First-principles data

| Crystal | Symmetry | System | Functional | Volume [Å³/atom] | lab value |
|---|---|---|---|---|---|
| LaCuO3 | Pm-3m | started as P4/mmm | SevenNet-l3i5 (machine-learned potential) | 11.6 | LaCuO3 (P4/mmm): volume 11.59 Å³/atom (diffraction) |
| SnNiS$_3$ | R3m, #160 | - | rev-vdW-DF2 | 18.5 | - |
| Zr$_2$Hf$_5$N$_7$ | C2/m, #12 | biaxially strained by -1% in the (010) plane | GGA-PBE | 11.7 | - |
| SiGe$_7$ | Cm, #8 | - | GGA-PBE | 23.4 | - |
| HgSiN$_2$ | P3m1, #156 | at p = 7.5 GPa | PET-MAD-S 1.6 (machine-learned potential) | 11.8 | - |
| cubic double perovskite AlSr$_2$SbO$_6$ | - | - | GGA-PBE | 12.2 | - |
| Fe2Co2Ni | R3m | -3% biaxial strain in the (0001) plane | GGA-PBE | 10.8 | - |
| spinel cadmium aluminate | - | - | GGA-PBE | 10.9 | - |